{"formula": "rhombohedral antimony telluride (Sb2Te3)", "sg": "R-3m", "observed": "a = 4.256, c = 30.363 Å (rhombohedral tetradymite, 300 K, hexagonal setting, powder XRD)", "xc": "PBE+D3(BJ)", "lattice parameter a [Å]": 4.275, "unit-cell edge length c [Å]": 29.85}
{"formula": "trigonal InAl2N3", "sg": "P3m1", "case": "Hg_{Al} defect (site 1 of 4), site fraction 1/12", "xc": "DFT (PBEsol)", "lattice parameter a [Å]": 3.268, "unit-cell edge length c [Å]": 16.08, "average of the 4 shortest interatomic distances from the doping site [Å]": 2.269, "volume change per atom [%]": 2.756}
{"formula": "WMoN2", "sg": "P-6m2", "case": "O substituting for N, under +1% of biaxial strain in the (0001) plane, 5.56% O", "xc": "DFT (PBE)", "lattice parameter a [Å]": 2.901, "unit-cell edge length c [Å]": 5.794, "average of the 6 shortest interatomic distances from the doping site [Å]": 2.329, "volume change per atom [%]": 1.069}
{"formula": "trigonal TiCoNiSi6", "sg": "P3m1", "case": "Ga_{Si} defect (next to 3 Co, 1 Ni and 6 Si), 16.7% Ga doping", "xc": "DFT (PBE)", "lattice parameter a [Å]": 3.701, "unit-cell edge length c [Å]": 11.11, "average of the 10 shortest interatomic distances from the doping site [Å]": 2.611, "volume change per atom [%]": 2.793}
{"formula": "L10 NiMn", "sg": "P4/mmm", "observed": "a = 2.61, c = 3.49 Å (diffraction)", "xc": "DFT (PBE)", "lattice parameter a [Å]": 2.873, "unit-cell edge length c [Å]": 3.015, "volumetric mass density [g/cc]": 7.583, "average nearest-neighbor distance [Å]": 2.530, "avg. distance from Ni to its 8 NNs [Å]": 2.530}
{"formula": "WVC2", "sg": "Pmm2", "case": "B substituting for C (next to 4 V and 2 W), 12.5% B", "xc": "DFT (PBE)", "lattice parameter a [Å]": 2.799, "lattice parameter b [Å]": 2.888, "unit-cell edge length c [Å]": 4.993, "average of the 6 shortest interatomic distances from the doping site [Å]": 2.206, "volume change per atom [%]": 1.281}
{"formula": "R8 Si", "sg": "R-3", "case": "C substituting for Si (site 2 of 2), under -1% of biaxial strain in the (0001) plane, 3.12% C", "xc": "DFT (PBEsol)", "lattice parameter a [Å]": 9.275, "unit-cell edge length c [Å]": 5.563, "average of the 4 shortest interatomic distances from the doping site [Å]": 1.986, "volume change per atom [%]": -1.404}
{"formula": "NbWS3Se", "sg": "P3m1", "xc": "PBE+D3(BJ)", "lattice parameter a [Å]": 3.250, "unit-cell edge length c [Å]": 12.20}
{"formula": "tetragonal MoSiC2", "sg": "P-4m2", "xc": "DFT (PBEsol)", "lattice parameter a [Å]": 3.119, "unit-cell edge length c [Å]": 4.779}
{"formula": "trigonal ordered WS0.5Se1.5", "sg": "P3m1", "case": "Br_{Se} defect (site 3 of 3), 8.33% Br doping", "xc": "PBE+D3(BJ)", "lattice parameter a [Å]": 3.235, "unit-cell edge length c [Å]": 12.75, "average of the 3 shortest interatomic distances from the doping site [Å]": 2.629, "volume change per atom [%]": 0.490}
{"formula": "hexagonal MoVS4", "sg": "P-6m2", "xc": "PBE+D3(BJ)", "lattice parameter a [Å]": 3.144, "unit-cell edge length c [Å]": 11.81}
{"formula": "ordered GeS0.5Se0.5", "case": "In_{Ge} defect (next to 2 S and 1 Se) in a sheet, site fraction 1/16", "xc": "DFT (PBEsol)", "lattice parameter a [Å]": 3.862, "lattice parameter b [Å]": 4.035, "thickness between the outermost atoms [Å]": 2.727, "average of the 3 shortest interatomic distances from the doping site [Å]": 2.762, "ΔA_atom/A_atom [%]": -0.315}
{"formula": "Pb2Bi2Te5", "sg": "P-3m1", "case": "In substituting for Pb, 1 in 8", "xc": "r2SCAN+rVV10", "lattice parameter a [Å]": 4.455, "unit-cell edge length c [Å]": 18.28, "average of the 3 shortest interatomic distances from the doping site [Å]": 2.879, "volume change per atom [%]": -0.846}
{"formula": "monoclinic Ag2Al3", "sg": "C2/m", "xc": "DFT (PBE)", "lattice parameter a [Å]": 8.737, "lattice parameter b [Å]": 3.953, "unit-cell edge length c [Å]": 6.295, "volumetric mass density [g/cc]": 5.722, "average nearest-neighbor distance [Å]": 2.689, "angle β between the conventional lattice vectors a and c [°]": 127.6}
{"formula": "D022 niobium trialuminide", "case": "Zr_{Nb} defect, site fraction 1/9", "xc": "DFT (LDA)", "lattice parameter a [Å]": 3.808, "unit-cell edge length c [Å]": 8.565, "average of the 12 shortest interatomic distances from the doping site [Å]": 2.827, "volume change per atom [%]": 1.092}
{"formula": "ordered W0.5Mo0.5", "case": "(001) film, ~10 Å slab cut parallel to the {211} planes of the cubic parent structure", "xc": "DFT (PBEsol)", "lattice parameter a [Å]": 2.721, "lattice parameter b [Å]": 4.454, "average nearest-neighbor distance [Å]": 2.587, "thickness between the outermost atoms [Å]": 8.600}